r²SCAN gives Ga₅LuNd₂O₁₂ (I4₁22) an average volume per atom of 12 A^3/atom.

r2SCAN+rVV10 gives GeTe₃ (P4/mmm) an average volume per atom of 29 A^3/atom.

r²SCAN predicts that cubic strontium molybdate(IV) has an average volume per atom of 13 A^3/atom.

r²SCAN gives Tc₂Mo₂C (R3̄m) an average volume per atom of 13 A^3/atom.

r²SCAN gives Sr2Ga2O5 (Ima2) an average volume per atom of 13 A^3/atom.

r²SCAN gives Al₂Li₃Ge₃ (P6₃/mcm) an average volume per atom of 17 A^3/atom.

r²SCAN predicts that AlBe₂F₇ (P312) has an average volume per atom of 12 A^3/atom.

r2SCAN+rVV10 gives InGe₂O₆ (P3̄1m) an average volume per atom of 11 A^3/atom.

r2SCAN+rVV10 gives Bi₄Y₅Te₅ (I4/mmm) an average volume per atom of 30 A^3/atom.

r²SCAN gives Zn₁₅Mg₂Ca₂ (R3̄m) an average volume per atom of 16 A^3/atom.

r²SCAN predicts that Ca2AlSbO6 (P21/c) has an average volume per atom of 11 A^3/atom.

r2SCAN+rVV10 predicts that Mg₅SiSb₂ (R3̄m) has an average volume per atom of 24 A^3/atom.

r2SCAN+rVV10 predicts that Ga2SnBi2 (I4/mmm) has an average volume per atom of 26 A^3/atom.

r²SCAN gives Hf₂YCaN₄ (Imma) an average volume per atom of 13 A^3/atom.

r²SCAN gives Ba₂TlO₄ (I4/mmm) an average volume per atom of 18 A^3/atom.

HSEsol predicts that Cs₂Te₂S (Pnma) has an average volume per atom of 39 A^3/atom.

r2SCAN+U gives VTiSiO₆ (P4₂nm) an average volume per atom of 9 A^3/atom.

r2SCAN+D4 gives AgSbTe₃ (R3m) an average volume per atom of 28 A^3/atom.

r²SCAN gives Ta5MnFe6Sb6 (P-4m2) an average volume per atom of 17 A^3/atom.

r²SCAN predicts that Rh₂TeO₆ (P4₂/mnm) has an average volume per atom of 11 A^3/atom.

r²SCAN predicts that V₅ZrAg₂Te₈ (P1̄) has an average volume per atom of 25 A^3/atom.

r²SCAN predicts that Cu₃Nb (P4/nmm) has an average volume per atom of 13 A^3/atom.

HSE06+D3 gives ordered Cd₀.₅Zn₀.₅Te (I4̄2d) an average volume per atom of 30 A^3/atom.

r²SCAN gives CaGeSi₄ (P3̄m1) an average volume per atom of 21 A^3/atom.

r²SCAN predicts that K2SnSi3O9·H2O (P212121) has an average volume per atom of 13 A^3/atom.

r²SCAN gives aluminum orthoborate (AlBO₃) (Cc) an average volume per atom of 11 A^3/atom. Experiment gives AlBO3 (R-3c) a volume of 7.91 Å³/atom (diffraction).

r²SCAN predicts that Cs2PbSi (I41/a) has an average volume per atom of 43 A^3/atom.

HSE gives Bi₂Sn₃Au₃Pt₂Sc₅ (Imm2) an average volume per atom of 23 A^3/atom.

r²SCAN predicts that AlPtO₂ (R3̄m) has an average volume per atom of 10 A^3/atom.

HSE predicts that Pt₂BeO₅ (Cmcm) has an average volume per atom of 11 A^3/atom.

r²SCAN predicts that Re₃MoB₄ (P3m1) has an average volume per atom of 11 A^3/atom.

r²SCAN predicts that pyrochlore lutetium stannate has an average volume per atom of 12 A^3/atom.